DFT results

antifluorite Mg2Pb by PBE+D3(BJ) (remark: without LO-TO splitting) => highest Γ-point phonon frequency 207 cm⁻¹
Pb2TiSnO6 [P4mm] by HSE03 => computed direct gap Eg,dir 3.082 eV
cubic perovskite BaTiO3, +1% strain applied along the [001] axis by DFT-PBEsol => directionally averaged hole effective mass (harmonic mean) 1.099 m₀, strain energy per atom 0.983 meV atom⁻¹, applied uniaxial stress (σ > 0 for tension) 2.457 GPa
PbRuO2S [P4/mmm] by DFT-PBEsol => volume 14.9 A^3/atom
β-Si3N4, starting from the P63 structure by DFT-PBE (remark: doubtful) => formation energy -1.01 eV/atom; vs experiment: formation enthalpy -828 kJ/mol (powder, 298.15 K, fluorine combustion calorimetry)
ScAlO3 [C2/m], -0.75% strain applied along the [100] axis by DFT-PBEsol => strain energy per atom 0.425 meV atom⁻¹, applied uniaxial stress (σ > 0 for tension) -1.379 GPa
Zn3GeO4 [Cm], under 8 GPa by DFT-PBEsol => cell parameter along the b axis 5.338 angstrom, ρ 5.871 g/cc, change in cell volume -7.566 %
1H-CaAlSi [P-6m2] by DFT-r2SCAN => volume 22.4 A^3/atom
Ga7N4P3 [R3m] by PET-OMAD-S (machine-learned potential) => K0 116 GPa
CdZnIn4O8 [F-43m] by MACE-MPA-0 (machine-learned potential) => frequency of the lowest Γ-point optical mode (negative values denote imaginary frequencies) 76.34 cm⁻¹
LaBiAl2O6 [R32], -1.5% biaxial strain in the (0001) plane by DFT-PBE => lattice parameter along the a axis 5.342 angstrom, unit cell dimension c 13.27 angstrom, ρ 7.565 g/cc, mean NN distance 2.014 angstrom, minimum distance from O to its nearest neighbors 1.909 angstrom, longest O–neighbour distance in the first coordination sphere 1.920 angstrom
AgCrSSe [R3m] by DFT-PBE => maximum local spin moment 2.760 Bohr magnetons, directionally averaged hole effective mass (harmonic mean) 1.815 m₀